Crystal; Space group; System; Functional; Remark; Highest optical phonon frequency at Γ [cm^-1]; measured
BaMgSbF; P4/nmm, tetragonal; -; DFT-PBEsol; without LO-TO splitting; 287; -
Au2BrI; P-42_1m, tetragonal; -; r2SCAN+D3(BJ); without LO-TO splitting; 228; -
CaPtGa6; P4/mmm; -; DFT-PBEsol; without LO-TO splitting; 257; -
rhombohedral BaBiO3; R-3; -; DFT-PBEsol; without LO-TO splitting; 480; BaBiO3 (breathing-distorted perovskite, C2/m): highest zone-centre phonon = 565 cm⁻¹ (Raman scattering)
Ta3Tl; P4/mmm, tetragonal; under an applied pressure of 4.5 GPa; DFT (LDA); without LO-TO splitting; 192; -
Y2Ru2Zn; Immm, orthorhombic; shear strain of +1.2% between the [010] and [100] directions; DFT-PBEsol; without LO-TO splitting; 223; -
AgHg2AlTe4; I-42m, tetragonal; under an applied pressure of 3 GPa; DFT (r2SCAN); without LO-TO splitting; 320; -
fergusonite LaNbO4; C2/c; -2.4% biaxial strain in the (001) plane; DFT (r2SCAN); without LO-TO splitting; 803; LaNbO4 (C2/c): highest zone-centre phonon = 803 cm⁻¹ (at room temperature, by Raman spectroscopy, on a polycrystal)
Co2NiGe2; R3m; at 12 GPa; MACE-MPA-0 (machine-learned potential); without LO-TO splitting; 288; -
Pt3Pd; I4/mmm, tetragonal; under biaxial strain of +1.5% in the (001) plane; PET-OMAD-S (machine-learned potential); without LO-TO splitting; 209; -
Ga3Al2As4Sb; R3m, rhombohedral; -; DFT-PBEsol; without LO-TO splitting; 363; -
Mg7Se6Te; R3m; -; DFT-PBEsol; without LO-TO splitting; 329; -
Cd2Hg2SeTe3; Pmm2, orthorhombic; -; DFT (r2SCAN); without LO-TO splitting; 163; -
Ag4Pt2GaGe; P-6m2, hexagonal; -; DFT-PBEsol; without LO-TO splitting; 219; -
CsCu2RhCl6; R-3, rhombohedral; under an applied pressure of 6 GPa; SevenNet-0 (machine-learned potential); without LO-TO splitting; 295; -
SrCaAuSb; F-43m, cubic; [100] axis strained uniaxially by -0.75%; DFT (r2SCAN); without LO-TO splitting; 152; -